Computed values

Formula, Space group, System, Method, Remark, Result, measured
Ge2Mn2STe3, #160, -, PBEsol, not the ground state, spin polarisation near the Fermi level -14.62 %; largest spin moment on one atom 4.258 μB, -
omega-niobium metal, -, -, LDA, -, volume 17.4 Å³ per atom, Nb (Im-3m): volume 17.98 Å³/atom (diffraction)
Na3SbS2Se2, Fmm2, -, r2SCAN, -, energy of formation -0.92 eV per atom, -
IPTe, #156, -, PET-MAD-S 1.6+D3(BJ) (machine-learned potential), -, lowest optical phonon at the zone centre (negative if imaginary) 70.02 cm⁻¹, -
BaCdIn3, #119, -1% strain applied along the [100] axis, HISS, -, calculated band gap 0.00 eV, -
MnCo2Ga3, P4/mmm, -1.2% biaxial strain in the (110) plane, r2SCAN, without LO-TO splitting, top optical phonon 260 cm⁻¹, -
tin(IV) selenide (SnSe2), #122, -, PBEsol, doubtful, static permittivity 15.6, "SnSe2 (P-3m1): static permittivity 23.2 (in the basal plane, infrared reflectivity)"
Cu2Ga4Sc, #166, -, SevenNet-0 (machine-learned potential), doubtful: it relaxed to a cell whose proportions differ from the given one's by over 8%, volume 16.3 Å³ per atom, -
LiPdRhZn, #216, -, PBEsol, -, energy of formation -0.34 eV per atom, -
SSeSnSr, #25, -, HSE06, -, energy of formation -1.32 eV per atom, -
Cs2TiBr5I, I4mm, -1% biaxial strain in the (110) plane, r2SCAN+rVV10, -, volume 34.4 Å³ per atom, -
Al2Ga4InSb7, #160, -, PBEsol, without LO-TO splitting, top optical phonon 319 cm⁻¹, -
AuSi2SrZn, #22, -, PBEsol, -, volume 18.8 Å³ per atom, -
Bi2OTe2, #12, -, DD-r2SCANH, -, calculated smallest direct gap 0.856 eV, -
Ag2SSiSrTe3, #8, constrained to the BaAg2SiSTe3 lattice, PBEsol, without LO-TO splitting, top optical phonon 482 cm⁻¹, -
H6Mg2Sr, #162, -, LDA, -, bulk modulus 40 GPa, -
Cs2HgTe2, #139, -, MACE-MPA-0 (machine-learned potential), doubtful: it relaxed to a cell whose proportions differ from the given one's by over 8%; without LO-TO splitting, top optical phonon 173 cm⁻¹, -
AgAlS4Si, #82, -, PBEsol+SOC, -, mean electron mass 0.30 electron masses, -
Al5As7In2, #119, -, PBEsol, -, energy of formation -0.36 eV per atom, -
LaNiO3, Imma, -, PET-MAD-S 1.6 (machine-learned potential), without LO-TO splitting, top optical phonon 597 cm⁻¹, -
Be2CdHgS4, I-4, -, r2SCAN, -, mean electron mass 0.27 electron masses, -
AuLa2, #166, -, PET-OMat-S (machine-learned potential), -, elastic constant C44 15.15 GPa; Poisson's ratio (Hill average) 0.382; longitudinal speed of sound in a polycrystal 2.390 km/s; transverse speed of sound in a polycrystal 1.043 km/s; elastic Debye temperature 108.7 K, -
BaCaO6Os, #143, -, MACE-MPA-0 (machine-learned potential), -, transverse speed of sound in a polycrystal 2.233 km/s; elastic Debye temperature 309.3 K, -
Al2GaInSb4, #8, -, PET-OMAD-S (machine-learned potential), -, bulk modulus 48 GPa, -